{"formula": "K2Hf2O5", "sg": "Pnna", "case": "-1.5% biaxial strain in the (001) plane", "xc": "PBEsol", "strain energy per atom [meV atom⁻¹]": 4.907, "mean in-plane normal stress in the tension-positive convention [GPa]": -3.391}
{"formula": "inverse spinel magnesium orthostannate", "sg": "Imma, #74", "xc": "PBE+D3", "V/N [A^3/atom]": 12}
{"formula": "MoS₈W₂Zr", "sg": "P6̄m2, #187", "xc": "PBE+D3(BJ)", "ρ [g/cm3]": 6.140, "average nearest-neighbour interatomic distance [Å]": 2.443, "a-axis length [Å]": 3.239, "unit-cell edge length c [Å]": 24.15, "average Zr-site bond length (6 nearest neighbors) [Å]": 2.503}
{"formula": "ordered Sn₀.₅Ge₀.₅O₂", "sg": "P2/c, #13", "case": "-2.4% (100) biaxial strain", "xc": "PBEsol", "lowest Γ-point phonon frequency excluding acoustic modes (imaginary reported as negative) [cm⁻¹]": 151.3, "mean clamped-ion dielectric constant": 4.632, "orientationally averaged refractive index in the long-wavelength limit": 2.152}
{"formula": "NaMnO2", "sg": "P-1", "xc": "TPSS", "largest local magnetic moment (spin contribution) [Bohr magnetons]": 3.524, "measured": "ordered moment 2.92 μB (for Mn, neutron powder diffraction)"}
{"formula": "HfN₂Ta", "sg": "P4/mmm, #123", "xc": "PBE", "average DOS within approximately ±0.2 eV of the Fermi level [states/eV per atom]": 0.379, "average electron speed at the Fermi level [10⁵ m/s]": 9.698}
{"formula": "LaO₆Y₃", "sg": "Cm, #8", "case": "uniaxial strain ε = +1.6% along [001]", "xc": "MACE-MPA-0 (machine-learned potential)", "V/N [A^3/atom]": 15}
{"formula": "K2CaC2O6", "sg": "R-3m", "case": "+1.5% uniaxial strain along [1-100]", "xc": "PBEsol+D3", "hole eff. mass (directional harmonic avg.) [m_0]": 2.165, "strain energy per atom [meV atom⁻¹]": 0.875, "uniaxial stress (+ tensile, − compressive) [GPa]": 1.407}